DFT results

With DFT (PBE), we obtain for HfWS5 (I4mm) a volume of 35.0 Å³ per atom.
Calculations on Sc2In3Ga3O12 (R3) (on the lattice of Sc2Al3In3O12) with RPBE yield a mean electron mass of 0.31 electron masses.
With DFT (PBEsol), we obtain for trigonal CaMg2Bi2 (P-3m1, No. 164) a lattice constant a of 4.732 Å, a lattice constant c of 7.593 Å, a density of 5.713 g/cm³ and a mean distance to the nearest neighbour of 2.986 Å. In the lab, CaMg2Bi2 (P-3m1) shows a = 4.733, c = 7.678 Å (CaAl2Si2 type, trigonal, 300 K, neutron powder diffraction) and a density of 5.8 g/cm³ (Al2CaSi2 type, direct density measurement).
Calculations on monoclinic HfPtS4 (C2/m, No. 12) with PBE+D3(BJ) yield a calculated smallest direct gap of 0.748 eV.
With DFT (PBEsol), we obtain for tetragonal Ta2Zr3CN4 (I4/mmm, No. 139) a volume of 11.4 Å³ per atom.
With DFT-LDA, we obtain for RhCo (R-3m) a density of states within about 0.2 eV of the Fermi level of 1.576 states/eV per atom, a mean Fermi velocity of 3.789 10⁵ m/s, a spin polarisation near the Fermi level of -0.51 % and a largest spin moment on one atom of 1.191 μB.
With AM05, we obtain for cubic RbHgF3 (Pm-3m, No. 221) a volume of 19.1 Å³ per atom. In experiments on it, the volume is 17.86 Å³/atom (diffraction).
With r2SCAN meta-GGA, we obtain for rocksalt TaC (Fm-3m, No. 225) a density of states within about 0.2 eV of the Fermi level of 0.300 states/eV per atom and a mean Fermi velocity of 10.03 10⁵ m/s.
With DFT (PBE), we obtain for tetragonal ordered Fe2As0.5P0.5 (P4mm, No. 99) a density of states within about 0.4 eV of the Fermi level of 1.008 states/eV per atom and a largest spin moment on one atom of 2.174 μB.
With DFT-LDA, we obtain for InNiAu2Sn2 (Immm) a calculated band gap of 0.00 eV.
With MACE-MPA-0 (machine-learned potential), we obtain for KIr4O8 (I4/m) (+1% uniaxial strain along [001]) an energy relative to the unstrained cell of 0.779 meV/atom and a uniaxial stress, positive in tension of 2.028 GPa.
Calculations on SrHfC3N6 (R3) (+2.25% shear strain between [0001] and [1-100]) with PBE0@PBE yield a calculated smallest direct gap of 5.778 eV.
Calculations on monoclinic Co2InCu (Cm, No. 8) with DFT (PBEsol) yield a density of states within about 0.2 eV of the Fermi level of 1.002 states/eV per atom, a mean Fermi velocity of 2.329 10⁵ m/s, a spin polarisation near the Fermi level of -56.57 % and a largest spin moment on one atom of 1.480 μB.
Calculations on ScCuSTe (Pmm2) (-3% uniaxial strain along [001]) with rSCAN yield a volume of 21.4 Å³ per atom.
Calculations on trigonal Cd3S2Se (P3m1, No. 156) (-3% (0001) biaxial strain) with DFT (PBE) yield a lattice constant a of 4.128 Å, a lattice constant c of 10.71 Å, a density of 5.049 g/cm³, a mean distance to the nearest neighbour of 2.564 Å, a shortest distance from S to its first shell of neighbours of 2.548 Å and a longest distance from S to its first shell of neighbours of 2.558 Å.
With r2SCAN meta-GGA, we obtain for trigonal ZrSi7C8 (P3m1, No. 156) (remark: without LO-TO splitting) a top optical phonon of 932 cm⁻¹.
Calculations on trigonal Sc2Al5BN8 (P3m1, No. 156) with DFT (PBE) yield a hole mass (harmonic mean over directions) of 1.741 m_e.
Calculations on rhombohedral Sc2In2AlN5 (R3m, No. 160) with DFT (PBEsol) yield a volume of 11.2 Å³ per atom.
Calculations on orthorhombic ordered FeS0.5Se0.5 (I212121, No. 24) (fixed Mn2SSe cell) with DFT (PBE) yield a net moment of 0.00 μB per atom.
Calculations on tetragonal KNaFeF4 (I4mm, No. 107) with PET-OMat-S (machine-learned potential) yield a volume of 15.6 Å³ per atom.
With DFT (PBE), we obtain for monoclinic Hf3ZrTa2N6 (C2, No. 5) (uniaxial strain ∥ [001]: +2.4%, transverse dimensions constant) a mean distance to the nearest neighbour of 2.242 Å, a shortest distance from Hf to its first shell of neighbours of 2.245 Å and a longest distance from Hf to its first shell of neighbours of 2.319 Å.
Calculations on cubic ReO3 with PET-OMat-S (machine-learned potential) yield a volume of 13.6 Å³ per atom. Measurements on it find a volume of 13.02 Å³/atom (diffraction).
With DFT (PBE), we obtain for WMoO6 (P4/n) (-1% uniaxial strain along [100]) a calculated band gap of 0.72 eV.
With DFT (PBEsol), we obtain for orthorhombic BaSrRu2O6 (Amm2, No. 38) (+1% uniaxial strain parallel to [001]) a lattice constant a of 7.435 Å, a lattice constant b of 3.242 Å, a lattice constant c of 10.43 Å, a density of 6.911 g/cm³, a mean distance to the nearest neighbour of 2.110 Å and a shortest distance from Ru to its first shell of neighbours of 1.933 Å.
With DFT (PBE), we obtain for cubic Rb2SnBr6 (+0.5% (110) biaxial strain) a mean electronic relative permittivity of 3.244 and a long-wavelength refractive index (mean over directions) of 1.801.
With DFT (PBE), we obtain for hexagonal MnCoGe (P63/mmc) (+1.6% biaxial strain in the (0001) plane) a net moment of 1.05 μB per atom. When unstrained MnCoGe (Ni2In type, P63/mmc) is measured, the saturation moment per atom is 0.92 μB.
With r2SCAN meta-GGA, we obtain for monoclinic Sc7Cl10 (C2/m, No. 12) (-1.5% biaxial strain parallel to (001), zero out-of-plane strain) a calculated band gap of 0.00 eV.
Calculations on trigonal TaHf5CN5 (P3m1, No. 156) with PET-OMAD-S (machine-learned potential) yield a shear modulus (Hill average) of 150.2 GPa, a Young's modulus (Hill average) of 378.1 GPa, an elastic constant C11 of 445.2 GPa, an elastic constant C12 of 143.1 GPa, an elastic constant C13 of 193.9 GPa and an elastic constant C33 of 400.9 GPa.
With Stillinger-Weber (force field), we obtain for orthorhombic Zn3SeTe2 (C222, No. 21) (remark: doubtful: it relaxed to a cell whose proportions differ from the given one's by over 8%) a bulk modulus of 85 GPa.
With DFT (PBE), we obtain for rhombohedral BaSrHf2O6 (R3m, No. 160) (fixed BaSrTi2O6 cell) a mean electron mass of 0.44 electron masses.
Calculations on orthorhombic TiSiO4 (Cmmm, No. 65) with r2SCAN meta-GGA yield a hole mass (harmonic mean over directions) of 1.756 m_e.
Calculations on Tl3AsSe3 (R3m) with HSE06@PBE yield a calculated smallest direct gap of 1.432 eV. Experiment gives it a band gap of 1.3 eV.